DFT results

compound; symmetry; system; method; remark; result; experimental value
InGa5AlAs7; R3m; neutral Ga vacancy (site 1 of 5), 42-atom cell; r2SCAN meta-GGA; doubtful; computed largest E_g near the Fermi energy 0.363 eV; -
Ba3In2WO9; P-3m1; neutral In-on-Ba antisite (site 2 of 2), 45-atom cell; r2SCAN meta-GGA; -; "computed largest E_g near the Fermi energy 1.193 eV; computed HOMO-LUMO gap 1.193 eV"; -
β-gallium oxide; C2/m; -; GW (G₀W₀@r2SCAN); -; "computed largest E_g near the Fermi energy 4.566 eV; computed HOMO-LUMO gap 4.566 eV"; band gap = 4.9 eV (direct)
ordered GeS1.5Se0.5; Cm; -; DD-PBE0; -; "computed largest E_g near the Fermi energy 3.135 eV; computed HOMO-LUMO gap 3.135 eV"; -
CdHg2ZnTe4; P-4m2; In substituting for Cd, 1 in 4; HSE06 hybrid DFT; -; "computed largest E_g near the Fermi energy 0.583 eV; computed HOMO-LUMO gap 0.000 eV"; -
Mg2Sn2GeO8; C2/m; Ga_Sn, on 1 of 4 sublattice sites; OFR2; -; "computed largest E_g near the Fermi energy 2.275 eV; computed HOMO-LUMO gap 0.305 eV"; -
chalcopyrite zinc silicon arsenide; -; Be_Si, on 1 of 8 sublattice sites; HSE06 hybrid DFT; -; "computed largest E_g near the Fermi energy 1.701 eV; computed HOMO-LUMO gap 0.000 eV"; undoped ZnSiAs2 (I-42d): band gap = 1.7 eV
H2MnAsO5; C2/c; V_H×, 36-atom supercell; DFT (PBEsol); not the ground state; "computed largest E_g near the Fermi energy 0.795 eV; computed HOMO-LUMO gap 0.795 eV"; -